Task: estimate the HISS result for Pt₂P₃N (No. 4) (remark: doubtful: it includes the strain energy of another functional's geometry).
Answer: energy of mixing ΔE_mix (reference states: PtN₂ and PtP₂, both in space group Pa3̄) 106.2 meV atom⁻¹

Q: What does B3LYP give for half-Heusler YPdSb (F-43m) (-3.6% biaxial strain in the (001) plane)?
A: The theoretical direct gap E_g,dir is 1.597 eV.

Q: What does DFT-r2SCAN give for TaRuCo (No. 194) (+1.5% uniaxial deformation along [0001])?
A: The cell parameter a is 4.208 Å, the c is 5.363 Å, the D_calc is 13.77 g/cm³, the mean nearest-neighbour distance is 2.513 Å, the minimum first-shell coordination distance d_min of Co is 2.430 Å and the maximum distance from Co to its first-shell neighbors is 2.775 Å.

Q: What does SevenNet-l3i5 (machine-learned potential) give for TiNbNi (No. 69)?
A: The polycrystalline shear modulus in the Voigt-Reuss-Hill approximation is 38.81 GPa, the E_Hill is 108.7 GPa, the Poisson's ratio from the Hill-averaged bulk and shear moduli is 0.400, the polycrystalline longitudinal sound velocity is 5.668 km/s, the isotropic aggregate V_S is 2.312 km/s and the elastic-constant Debye temperature T_D is 314.5 K.

Task: estimate the MACE-MPA-0 (machine-learned potential) result for Mg2TiAl (F222).
Answer: maximum zone-centre phonon frequency ω_max of the modelled cell 285.5 cm-1 and energy of mixing ΔE_mix (reference states: Ti₃Al and Mg₃Al, both in space group I4/mmm) 107.4 meV atom⁻¹

Q: What does SOGGA give for PdPt3S4 (C2/m)?
A: The DOS within ~0.2 eV of E_F is 0.462 states/eV per atom.

Q: What does DFT-HSE06 give for HfScInAl (I4/mmm)?
A: The minimum optical phonon frequency ω_min at the Γ point (imaginary modes negative) is 98.59 cm-1.

Q: What does HSE06+BSE give for Y2CN2O2 (P-3m1)?
A: The exciton binding energy (lowest direct state) is 0.700 eV and the n at 589 nm including e–h interaction is 2.043.

Task: estimate the N12 result for VMoP₂ (No. 26).
Answer: volume 13 Å3/atom

Task: estimate the DFT (LDA) result for CaSc₂Ni₃ (No. 123).
Answer: heat of formation -0.4 eV atom⁻¹

Task: estimate the DFT-PBEsol result for MgNa₂SnTe₄ (No. 82).
Answer: low-frequency dielectric constant 10

Task: estimate the evGW@r2SCAN result for Na₂LaBiTeS₃ (No. 6) (-0.5% uniaxial deformation along [001]).
Answer: theoretical band gap E_g 3.1 eV

Task: estimate the r2SCAN+rVV10 result for Tl₂Ga₂S₃Se (No. 8).
Answer: average electron effective mass 0.67 m0

Q: What does GFN1-xTB (tight binding) give for InAl₄As₄Sb (No. 119) (remark: without LO-TO splitting)?
A: The highest phonon wavenumber at q = 0 (without LO–TO splitting) is 370 cm-1.

Q: What does RPA@r2SCAN give for TiSi (Cmcm)?
A: The heat of formation is -0.7 eV atom⁻¹.
Measurements on TiSi (orthorhombic, Pnma) find a formation enthalpy of -39.2 kcal/mol, or -0.85 eV/atom.

Q: What does sX-LDA give for ScGaCO (No. 166) (same cell size and shape as ScAlCO)?
A: The theoretical direct gap E_g,dir is 2.050 eV.

Q: What does HISS give for AuZnAl₄ (No. 141)?
A: The DOS within ~0.4 eV of E_F is 0.185 states/eV per atom.

Q: What does MACE-MPA-0 (machine-learned potential) give for YCuGa5 (P4/mmm)?
A: The minimum optical phonon frequency ω_min at the Γ point (imaginary modes negative) is 55.07 cm-1.

Q: What does HSEsol give for ordered VW₀.₅Mo₀.₅ (No. 225)?
A: The DOS within ~0.2 eV of E_F is 0.600 states/eV per atom and the mean carrier speed at the Fermi energy is 7.355 10⁵ m/s.

Task: estimate the r2SCAN+D3(BJ) result for trigonal dilithium hexafluorozirconate.
Answer: volume 11 Å3/atom
As measured, Li2ZrF6 (P-31m) has a volume of 11.12 Å³/atom (diffraction).

Task: estimate the DFT-r2SCAN result for AgMgSn (No. 107) (same cell size and shape as AgInSn) (remark: doubtful).
Answer: mean carrier speed at the Fermi energy 10.40 10⁵ m/s

Q: What does DFT-r2SCAN give for Sc₂SnP (No. 63) (same cell size and shape as Sc₂GaP)?
A: The DOS within ~0.2 eV of E_F is 0.356 states/eV per atom.

Task: estimate the DFT-PBEsol result for SrLaPt₂As₂ (No. 164) (remark: without LO-TO splitting).
Answer: highest phonon wavenumber at q = 0 (without LO–TO splitting) 216 cm-1

Task: estimate the DFT-r2SCAN result for YZr2Al (P4/mmm) (remark: doubtful).
Answer: mean carrier speed at the Fermi energy 2.451 10⁵ m/s